DFT results

Crystal & Space group & Case & Method & Remark & Cell volume per atom [Å³/atom] & observed \\
\hline
RbKTl₂Br₃Cl & Pm & - & r²SCAN & - & 37.0 & - \\
Fe2CoIr6 & P-31m & +3% biaxial strain in the (0001) plane & PET-OMat-S (machine-learned potential) & - & 14.3 & - \\
Ga2Sc2AlN5 & R3m & at 9 GPa & PET-OMat-S (machine-learned potential) & - & 9.8 & - \\
Li₃Au₃H₄F₂ & Cm & - & r²SCAN & - & 11.5 & - \\
LiSbS & P2₁/m & - & r²SCAN & - & 23.5 & - \\
BeCd₂O₃ & Imm2 & - & HSE & - & 12.4 & - \\
Sc3Sb2Se & Immm & -3.6% uniaxial strain along [100] & GGA-PBEsol & - & 22.5 & - \\
NbP₂ & C2/m & -1% (001) biaxial strain & SCAN+rVV10 & - & 15.7 & - \\
IrB₂ & Pmmn & - & MACE-MPA-0 (machine-learned potential) & doubtful: it relaxed to a cell whose proportions differ from the given one's by over 8% & 9.4 & - \\
Si₂CGe & I4̄2d & -0.75% (001) biaxial strain & r²SCAN & - & 14.8 & - \\
TiSe₂ & Fd3̄m & - & HSE & - & 22.4 & TiSe2 (P-3m1): volume 21.80 Å³/atom (diffraction) \\
Pd₅Ag₃ & Cmmm & +1.6% [010] uniaxial strain & rMS-RPBEl & - & 15.7 & - \\